DFT results

[MACE-MPA-0 (machine-learned potential)] HfZrSi2O8 (P2): volume = 11.5 Å3/atom
[r²SCAN] orthorhombic NbTa6C7 (Immm), (001)-plane biaxial strain: -1%: volume = 11.0 Å3/atom
[PBEsol] Re6SnGeC2 (P4/mmm): volume = 13.7 Å3/atom
[MACE-MPA-0 (machine-learned potential)] orthorhombic CoRhAs (Pnma), uniaxial [010] strain of +2.4%: volume = 13.3 Å3/atom [experiment: unstrained CoRhAs (Pnma): volume 12.99 Å³/atom (diffraction)]
[PET-MAD-S 1.6 (machine-learned potential)] alpha-Ti (P63/mmc): volume = 17.4 Å3/atom [experiment: volume 17.66 Å³/atom (diffraction)]
[PBE] monoclinic Al7CuW2Ta (Cm): volume = 15.2 Å3/atom
[PBE] hexagonal MoNbHf2N4 (P-6m2), (0001)-plane biaxial strain: +1%: volume = 11.3 Å3/atom
[PBE] tetragonal tantala (Ta2O5) (I4/mmm): volume = 19.2 Å3/atom [experiment: Ta2O5 (Pmmm): volume 12.73 Å³/atom (diffraction)]
[CHGNet 0.3.0 (machine-learned potential)] trigonal LuYO3 (P3m1), (0001)-plane biaxial strain: +3%: volume = 13.5 Å3/atom
[SevenNet-0 (machine-learned potential)] tetragonal In2BaSiGe (I4mm): volume = 27.2 Å3/atom
[LDA] Ti3W3C2N4 (P3m1): volume = 9.7 Å3/atom
[PBE] rhombohedral CdPbSeTe (R3m): volume = 29.1 Å3/atom
[WC] monoclinic Ga2PAs (Cm), uniaxial [100] strain of +3%: volume = 22.1 Å3/atom
[MACE-MPA-0 (machine-learned potential)] tetragonal Co2LuGeSi (I4mm): volume = 14.9 Å3/atom
[PBE+D3(BJ)] Se (P3121): volume = 24.5 Å3/atom [experiment: volume 27.26 Å³/atom (diffraction)]
[PBEsol] tetragonal Ru2SnPb3O9 (P4/mmm): volume = 12.6 Å3/atom
[r²SCAN] cubic HgKCl3 (Pm-3m), at 2 GPa: volume = 27.9 Å3/atom
[PET-OMat-S (machine-learned potential)] β-diniobium nitride, (0001)-plane biaxial strain: -1.2%: volume = 13.7 Å3/atom
[RPBE] C14 Mn2Ti: volume = 12.9 Å3/atom [experiment: volume 13.38 Å³/atom (diffraction)]
[vdW-DF] monoclinic In4S3Se3 (P2/m): volume = 27.4 Å3/atom
[PET-OMat-S (machine-learned potential)] cubic InAu (Fm-3m): volume = 23.9 Å3/atom
[PET-MAD-S 1.6 (machine-learned potential)] AlB2-type yttrium diboride (P6/mmm), (0001)-plane biaxial strain: +1%: volume = 12.4 Å3/atom [experiment: unstrained YB2 (P6/mmm): volume 11.98 Å³/atom (diffraction)]
[PBEsol] tetragonal TiSi5N8 (I-4): volume = 10.1 Å3/atom
[PET-OMat-S (machine-learned potential)] trigonal Co2NI (P3m1): volume = 15.2 Å3/atom